Ga$_{2}$Al$_{2}$GeO$_{8}$ (Cm, monoclinic), -2% uniaxial strain parallel to [001] / GGA-PBEsol / volume: 10.4 Å³ per atom
ZrSe$_{2}$ (zirconium(IV) selenide) (P-3m1, trigonal), -1.5% uniaxial strain parallel to [11-20] / LDA / volume: 23.8 Å³ per atom
SrAg$_{4}$AsSb (R3m, rhombohedral), -1.6% uniaxial strain parallel to [0001] / PET-OMAD-S (machine-learned potential) / volume: 21.0 Å³ per atom
LiAlH4 (I41/a) / PBE+D3(BJ) / volume: 8.2 Å³ per atom; vs lab value: LiAlH4 (P21/c): volume = 11.47 Å³/atom (diffraction)